First-principles data

cubic perovskite CsMnCl3 by PBE0 → maximum spin magnetic moment on a single atom 4.530 Bohr magnetons
trigonal SrFeRuO6 (No. 162) by HSE06 hybrid DFT (remark: doubtful: the run may have ended in a false, metastable or unconverged electronic or spin state) → maximum spin magnetic moment on a single atom 3.049 Bohr magnetons
monoclinic NiC2O4 (No. 14) by DFT (PBEsol) → maximum spin magnetic moment on a single atom 1.539 Bohr magnetons, median of the energy distribution of optical transitions 5.259 eV
trigonal SrMnSeO6 (No. 149), with the lattice vectors of SrMnSO6 by DFT (PBEsol) → maximum spin magnetic moment on a single atom 2.576 Bohr magnetons, MAE per atom (> 0 for easy axis) 0.005 meV/atom, uniaxial magnetocrystalline anisotropy constant K_u (positive for easy axis) 0.063 MJ/m³, m_L (most magnetic element) -0.018 Bohr magnetons
TiZrV2Se8 (P2/m), at 1 GPa by HSE06+D3(BJ) → maximum spin magnetic moment on a single atom 1.554 Bohr magnetons
tetragonal CrPt2In (No. 123), under biaxial strain of +1.2% in the (001) plane by DFT-LDA → maximum spin magnetic moment on a single atom 3.385 Bohr magnetons
MnC2N2S2 (C2/m), spins up-up-down by MGGAC → maximum spin magnetic moment on a single atom 4.471 Bohr magnetons [measured: MnC2N2S2 (C2/m): ordered moment 4.02 μB (for Mn, 1.5 K, neutron powder diffraction)]
trigonal Cs2MnF6 (No. 164), under biaxial strain of -1% in the (0001) plane by DFT-LDA → maximum spin magnetic moment on a single atom 2.630 Bohr magnetons, strain energy per atom 1.005 meV/atom, half-trace of the in-plane stress tensor (compression negative) -0.713 GPa
orthorhombic MgMn2SeTe2 (No. 71) by HSEsol (remark: not the ground state) → maximum spin magnetic moment on a single atom 4.593 Bohr magnetons
trirutile Ta2VO6, +2% (100) biaxial strain, out-of-plane dimension fixed by mBEEF (remark: not the ground state) → maximum spin magnetic moment on a single atom 2.558 Bohr magnetons, strain energy per atom 13.30 meV/atom, half-trace of the in-plane stress tensor (compression negative) 9.008 GPa
rhombohedral NiF3 (No. 148) by HSE06 hybrid DFT → maximum spin magnetic moment on a single atom 1.532 Bohr magnetons
NiGeO3 (R32) by LMBJ → maximum spin magnetic moment on a single atom 1.809 Bohr magnetons